Simulation summary

r2SCAN gives tetragonal SrIr2SnSb (space group #129) a unit-cell edge length a of 4.445 Å and a cell length c of 11.09 Å.
r2SCAN gives substitutional cadmium on the indium site in tetragonal AgZn2InTe4 (space group #121) (1 out of 4) a unit-cell edge length a of 6.274 Å, a cell length c of 12.66 Å, a mean dopant-site bond length (CN = 4) of 2.815 Å and a lattice volume change on a per-atom basis of -0.431 %.
PBEsol predicts that Ce substituting for La in LaNbO4 (space group I41/a) (25% Ce) has a unit-cell edge length a of 5.359 Å, a cell length c of 11.45 Å, a mean dopant-site bond length (CN = 8) of 2.458 Å and a lattice volume change on a per-atom basis of -0.779 %.
r2SCAN predicts that Ta substituting for Ca (10-fold site) in Ca3SiO (space group Imma) (1 in 18) has a unit-cell edge length a of 6.601 Å, a b-axis length of 9.328 Å, a cell length c of 6.607 Å, a mean dopant-site bond length (CN = 2) of 2.280 Å and a lattice volume change on a per-atom basis of -1.945 %.
HSE06 predicts that substitutional mercury on the silver site (site 2 of 2) in rhombohedral NaScAg2Cl6 (space group #146) (1 out of 8) has a unit-cell edge length a of 6.870 Å, a cell length c of 18.34 Å, a mean dopant-site bond length (CN = 6) of 3.062 Å and a lattice volume change on a per-atom basis of 1.468 %.
PBEsol gives W2MnB2 (space group P4/mbm) (remark: not the ground state) a unit-cell edge length a of 5.739 Å and a cell length c of 3.155 Å. In experiments on W2MnB2 (P4/mbm), a = 5.786, c = 3.16 Å (diffraction).
r2SCAN gives tetragonal Ba2Pd4SnSb3 (space group #115) a unit-cell edge length a of 4.738 Å and a cell length c of 10.89 Å.
r2SCAN predicts that substitutional carbon on the nitrogen site (site 2 of 4) in orthorhombic Sc5InN6 (space group #47) (1 out of 12) has a unit-cell edge length a of 3.219 Å, a b-axis length of 4.522 Å, a cell length c of 9.653 Å, a mean dopant-site bond length (CN = 6) of 2.282 Å and a lattice volume change on a per-atom basis of 0.990 %.
r2SCAN gives Mo substituting for Sn in pyrite-type SnO2 (space group Pa-3) (12.5% Mo) a unit-cell edge length a of 5.093 Å, a mean dopant-site bond length (CN = 6) of 2.046 Å and a lattice volume change on a per-atom basis of -0.445 %.
r2SCAN predicts that substitutional iron on the niobium site (4-fold site) in tetragonal Nb3Si2 (space group #127) (Fe doping level: 8.33%) has a unit-cell edge length a of 6.670 Å, a cell length c of 3.513 Å, a mean dopant-site bond length (CN = 4) of 2.566 Å and a lattice volume change on a per-atom basis of -1.573 %.
r2SCAN gives substitutional boron on the nitrogen site in rhombohedral Hf4MoC3N2 (space group #166) (1 out of 6) a unit-cell edge length a of 3.230 Å, a cell length c of 39.24 Å, a mean dopant-site bond length (CN = 6) of 2.319 Å and a lattice volume change on a per-atom basis of 1.070 %.
r2SCAN predicts that tetragonal W2B (ditungsten boride) (space group #140) has a unit-cell edge length a of 5.563 Å and a cell length c of 4.756 Å. In experiments on it, a = 5.564 Å (tetragonal).
r2SCAN predicts that tetragonal Fe5Ir4 (space group #139) (remark: not the ground state) has a unit-cell edge length a of 7.987 Å and a density ρ of 14.61 g/cc.
r2SCAN gives substitutional tungsten on the molybdenum site (next to 7 Mo, 6 Nb and 1 V) in monoclinic NbVMo3 (space group #15) (1 out of 18) a unit-cell edge length a of 4.450 Å, a b-axis length of 15.70 Å, a cell length c of 4.448 Å, a mean dopant-site bond length (CN = 14) of 2.925 Å and a lattice volume change on a per-atom basis of 0.065 %.
HSE06 predicts that substitutional vanadium on the silicon site in reidite (zirconium silicate) (space group #88) (1 out of 4) has a unit-cell edge length a of 4.777 Å, a cell length c of 10.48 Å, a mean dopant-site bond length (CN = 4) of 1.787 Å and a lattice volume change on a per-atom basis of 2.035 %.
r2SCAN predicts that substitutional bismuth on the tellurium site in rhombohedral ZnInAsTe (space group #160) (1 out of 7) has a unit-cell edge length a of 4.324 Å, a cell length c of 21.25 Å, a mean dopant-site bond length (CN = 4) of 2.713 Å and a lattice volume change on a per-atom basis of 0.312 %.
r2SCAN predicts that substitutional yttrium on the strontium site (next to 10 Ca and 2 Sr) in orthorhombic Sr3Ca5 (space group #65) (Y doping level: 8.33%) has a unit-cell edge length a of 11.48 Å, a b-axis length of 11.55 Å, a cell length c of 5.670 Å, a mean dopant-site bond length (CN = 12) of 3.948 Å and a lattice volume change on a per-atom basis of -2.002 %.
r2SCAN predicts that substitutional selenium on the tellurium site in NaCl-type indium monotelluride (1 out of 16) has a unit-cell edge length a of 6.210 Å, a mean dopant-site bond length (CN = 6) of 3.014 Å and a lattice volume change on a per-atom basis of -0.990 %.
r2SCAN gives orthorhombic V3MoMn4 (space group #47) a unit-cell edge length a of 2.890 Å, a b-axis length of 4.088 Å, a cell length c of 8.164 Å, a density ρ of 8.066 g/cc, a nearest-neighbor distance averaged over all atoms of 2.474 Å and an average distance between Mo and its 8 nearest neighbours of 2.519 Å.
r2SCAN gives Ga substituting for Zn (site 2 of 4) in BeZn7Te8 (space group Amm2) (1 in 14) a unit-cell edge length a of 8.641 Å, a b-axis length of 8.588 Å, a cell length c of 12.11 Å, a mean dopant-site bond length (CN = 4) of 2.792 Å and a lattice volume change on a per-atom basis of 1.115 %.
r2SCAN predicts that monoclinic V6SiC3 (space group #11) has a unit-cell edge length a of 8.693 Å, a b-axis length of 2.985 Å and a cell length c of 8.788 Å.
r2SCAN predicts that substitutional hafnium on the scandium site (next to 3 C) in trigonal Sc3GaCN (space group #164) (1 out of 18) has a unit-cell edge length a of 3.252 Å, a cell length c of 19.69 Å, a mean dopant-site bond length (CN = 3) of 2.138 Å and a lattice volume change on a per-atom basis of 0.040 %.
r2SCAN gives substitutional bismuth on the niobium site (site 3 of 3) in tetragonal BaNb7O9 (space group #123) (1 out of 14) a unit-cell edge length a of 4.225 Å, a cell length c of 12.57 Å, a mean dopant-site bond length (CN = 4) of 2.365 Å and a lattice volume change on a per-atom basis of 2.146 %.
r2SCAN predicts that trigonal Ti4Mo4C3N5 (space group #156) has a unit-cell edge length a of 2.925 Å and a cell length c of 21.82 Å.
r2SCAN gives substitutional silicon on the zinc site in LiNbO3-type zinc metagermanate (space group #161) (1 out of 8) a unit-cell edge length a of 4.983 Å, a cell length c of 13.73 Å, a mean dopant-site bond length (CN = 3) of 1.801 Å and a lattice volume change on a per-atom basis of 3.813 %.
HSE06 gives monoclinic PbHfO3 (lead hafnate) (space group #12) a unit-cell edge length a of 11.02 Å, a b-axis length of 3.993 Å, a cell length c of 7.008 Å, a density ρ of 9.410 g/cc, a nearest-neighbor distance averaged over all atoms of 2.086 Å and a conventional-cell β of 96.98 °.
r2SCAN predicts that trigonal Ca2NiC2 (space group #164) has a unit-cell edge length a of 4.475 Å and a cell length c of 4.943 Å.
r2SCAN predicts that Br substituting for N in InN (space group F-43m) (1 in 16) has a unit-cell edge length a of 5.090 Å, a mean dopant-site bond length (CN = 4) of 2.740 Å and a lattice volume change on a per-atom basis of 5.563 %.
r2SCAN gives In substituting for Hf in cotunnite HfO2 (space group Pnma) (1 in 8) a unit-cell edge length a of 5.577 Å, a b-axis length of 3.335 Å, a cell length c of 6.480 Å, a mean dopant-site bond length (CN = 9) of 2.356 Å and a lattice volume change on a per-atom basis of 1.394 %.
HSE06 gives monoclinic CaHOAt (space group #12) a unit-cell edge length a of 12.60 Å, a b-axis length of 4.180 Å, a cell length c of 7.291 Å, a density ρ of 4.891 g/cc, a nearest-neighbor distance averaged over all atoms of 1.838 Å and a conventional-cell β of 109.2 °.
HSE06 gives tetragonal RbCl2 (space group #139) a unit-cell edge length a of 4.628 Å, a cell length c of 21.68 Å, a density ρ of 2.236 g/cc, a nearest-neighbor distance averaged over all atoms of 2.744 Å and a closest atom–atom distance of 2.050 Å.
r2SCAN predicts that tetragonal BaMgAg (space group #129) has a unit-cell edge length a of 4.719 Å, a cell length c of 8.614 Å, a density ρ of 4.665 g/cc, a nearest-neighbor distance averaged over all atoms of 3.107 Å and a closest atom–atom distance of 2.887 Å.